compound & space group & case & method & remark & result & experimental value \\
\hline
Sc3Ru2Au & P4/mmm & (110) surface, 9.2 Å film & MGGAC & - & work function Φ 4.1 eV & - \\
monoclinic Zr$_3$Ru$_2$Si$_4$ & C2/m & H$_{i}^{0}$ defect, relative to the pure elements, supercell of 27 atoms & r²SCAN+rVV10 & - & formation enthalpy 0.2 eV & - \\
orthorhombic In$_3$GaAlSb$_5$(100) & Imm2 & t$_{film}$ = 4.5 Å & hybrid DFT (HSE06) & - & calculated band-gap energy 1.5 eV & - \\
InGaSTe & R3m & sheet, 1 layer & r²SCAN+D3(BJ) & - & formation energy -0.5 eV/atom & - \\
monoclinic LiBaGaP$_2$(100) & C2/m & t$_{film}$ = 10.8 Å & GAM & - & VBM depth below vacuum 3.3 eV & - \\
cubic HfZrRuCo(110) & F$\bar{4}$3m & t$_{film}$ = 6.7 Å & DFT (LDA) & - & magnetic moment 0.0 μB/atom & - \\
Ta2MoN3 & P-6m2 & (11-20) surface, 8.7 Å film & SCAN+rVV10 & doubtful: it includes the strain energy of another functional's geometry & E$_{surf}$ 2.9 J/m2 & - \\
Sr4IrPd & C2/c & (001) surface, 9.6 Å film & DFT (PBEsol) & - & E$_{surf}$ 0.5 J/m2 & - \\
tetragonal Ti$_2$MoNi$_9$ & P4/mmm & V$_{Ni}^{0}$ defect (site 1 of 4), relative to the pure elements, supercell of 48 atoms & DFT (r2SCAN) & - & formation enthalpy 1.5 eV & - \\
trigonal BaIrPtS$_6$ & P312 & - & DFT (r2SCAN) & - & density of states within about 0.4 eV of the Fermi energy 0.773 states/eV per atom & - \\
monoclinic silver dichromate & C2/m & vanadium-on-Cr substitution, sublattice concentration 1/6 & RS-DDH & doubtful & total spin moment per cell 0.250 Bohr magnetons; highest spin moment of any atom 0.125 Bohr magnetons & - \\
CrFe4Ir & F-43m & Rh substituting for Ir, 1 in 4 & SCAN+rVV10 & - & density of states within about 0.4 eV of the Fermi energy 0.824 states/eV per atom; spin polarization ratio near the Fermi energy 21.45 %; total spin moment per cell 60.38 Bohr magnetons; highest spin moment of any atom 3.129 Bohr magnetons & - \\
rhombohedral Fr$_3$Cu$_3$Sb$_2$ & R$\bar{3}$m & - & N12 & doubtful & CBM effective mass 0.20 m₀ & - \\
trigonal Mg$_2$NiO$_3$(11$\bar{2}$0) & P$\bar{3}$m1 & t$_{film}$ = 8.9 Å & HISS & - & calculated band-gap energy 3.5 eV & - \\
tetragonal TaMoIr$_2$ & P4/mmm & Mn$_{Ir}$ defect, sublattice concentration 1/16 & DFT (PBEsol) & - & substitution energy 1.3 eV & - \\
cubic TbPo & Fm$\bar{3}$m & - & DFT (PBEsol) & - & mean atomic volume 32 Å³ per atom & volume 30.58 Å³/atom (diffraction) \\
BaMgPt2Zn & I-4m2 & neutral Mg vacancy, 25-atom cell & DFT (PBEsol) & - & density of states within about 0.4 eV of the Fermi energy 0.338 states/eV per atom & - \\
Hf3TiS5Se3 & Cm & sheet, 2 layers & DFT (LDA) & - & direction-averaged hole mass m$_h$ (harmonic mean) 0.201 m₀ & - \\
ilmenite zinc metastannate & - & Cd$_{Sn}$ defect, sublattice concentration 1/8 & DFT (PBEsol) & - & substitution energy 4.8 eV & - \\
AuNiBi2 & P-3m1 & - & DFT (PBEsol) & - & compression modulus 96 GPa & - \\
tetragonal CaNi$_2$SiAs & I4mm & - & DFT (PBEsol) & - & density of states within about 0.4 eV of the Fermi energy 0.614 states/eV per atom & - \\
Y3Ni2AuIn3 & P31m & - & r²SCAN-L & - & density of states within about 0.4 eV of the Fermi energy 0.601 states/eV per atom & - \\
tetragonal KCdAs(100) & P4/nmm & t$_{film}$ = 6.8 Å & hybrid DFT (HSE06) & - & electron affinity (EA) 2.9 eV & - \\
orthorhombic Ta$_2$WMo$_2$(010) & Fmm2 & t$_{film}$ = 6.8 Å & r²SCAN+SOC & - & E$_{surf}$ 3.0 J/m2 & - \\